DFT results

Compound; Symmetry; Case; Theory; Remark; top zone-centre optical mode [cm⁻¹]; experiment
ZnBeSe₂; I-42d, #122; -; r2SCAN+D3(BJ); without LO-TO splitting; 525; -
Cu₂InAlSe₄; I-42m, #121; -; r²SCAN; without LO-TO splitting; 369; -
K₂CdSnS₄; I-4, #82; -; r2SCAN+D3(BJ)-ATM; without LO-TO splitting; 358; -
WInO4; P21/c; -3.6% uniaxial strain along [100], other dimensions held; SevenNet-0 (machine-learned potential); without LO-TO splitting; 682; -
Y2CBr2; R-3m; -; HSE06+D3; without LO-TO splitting; 523; -
BaB₂GeO₆; R-3, #148; -; MACE-MPA-0 (machine-learned potential); without LO-TO splitting; 1170; -
yttrium niobate; I4₁/amd, #141; -; r²SCAN; without LO-TO splitting; 907; YNbO4 (M fergusonite (monoclinic), C2/c): highest zone-centre phonon = 815 cm⁻¹ (powder, Raman-active modes only, Raman spectroscopy)
InSbS₂; P4/mmm, #123; -; MACE-MPA-0 (machine-learned potential); without LO-TO splitting; 169; -
SnPbGe₂Te₆; P312, #149; -; rVV10; without LO-TO splitting; 244; -
In₅AsSb₄; I-4m2, #119; -; r²SCAN; without LO-TO splitting; 198; -
Zr₂Rh₂AsP; P-4m2, #115; -; optB88-vdW; without LO-TO splitting; 267; -
SnGeO₄; Pmmm, #47; +4.5% uniaxial deformation along [100]; HSE; without LO-TO splitting; 868; -
BaAuGe₃; I4mm, #107; -; MACE-MPA-0 (machine-learned potential); without LO-TO splitting; 170; -
Bi₂STeF₂; P3m1, #156; -; PET-MAD-S 1.6+D3(BJ) (machine-learned potential); without LO-TO splitting; 272; -
ZrTe2S6; C2/m; -3% biaxial strain in the (001) plane; r2SCAN+D3(BJ); without LO-TO splitting; 321; -
B2 MgTl; -; -; GGA-PBEsol; without LO-TO splitting; 150; -
Lu3GaInN5; Imm2; -; r²SCAN; without LO-TO splitting; 635; -
Sr₂Mg₂SiGe; Pmc2₁, #26; -; r²SCAN; without LO-TO splitting; 271; -
Sc₄AlGa₃; Cm, #8; -; PET-OMAD-S (machine-learned potential); without LO-TO splitting; 327; -
ZrMoSn₂S₈; C2/m, #12; -; PET-MAD-S 1.6 (machine-learned potential); without LO-TO splitting; 350; -
B5PAsSb3; R3m; -; r²SCAN; without LO-TO splitting; 752; -
Heusler Co₂FeSi; -; -1.2% uniaxial deformation along [001]; HSE; without LO-TO splitting; 329; -
MoBr₆; R-3, #148; at 8 gigapascals; DFT-LDA; without LO-TO splitting; 262; -
Ba₂SnSbO₆; Fm-3m, #225; -; GGA-PBEsol; without LO-TO splitting; 512; -
orthorhombic silicon disulfide; Ibam, #72; -; optPBE-vdW; without LO-TO splitting; 594; highest zone-centre phonon = 630 cm⁻¹ (bulk chain structure of edge-sharing tetrahedra, Raman)
cupric oxide; P4₂/mmc, #131; +1.5% (100) biaxial strain; vdW-DF-cx; without LO-TO splitting; 513; unstrained CuO (monoclinic tenorite, C2/c): highest zone-centre phonon = 633.5 cm⁻¹ (powder, in situ Raman)
Sr₂CP₂ClBr; Cm, #8; -; r²SCAN; without LO-TO splitting; 1303; -
Hf₂PdAu₃; P4mm, #99; -; GGA-PBEsol; without LO-TO splitting; 168; -
TaP; I41md; -; vdW-DF2; without LO-TO splitting; 381; highest zone-centre phonon = 411 cm⁻¹ (single crystal, Raman at room temperature)
InGa2AlSb4; P-42m; +2% biaxial strain in the (001) plane, other dimensions held; GGA-PBEsol; without LO-TO splitting; 289; -
LaNi₄Zn; Cmmm, #65; -; HSE; without LO-TO splitting; 277; -
Na2ZnSnS4; I-42m; -; r²SCAN; without LO-TO splitting; 344; -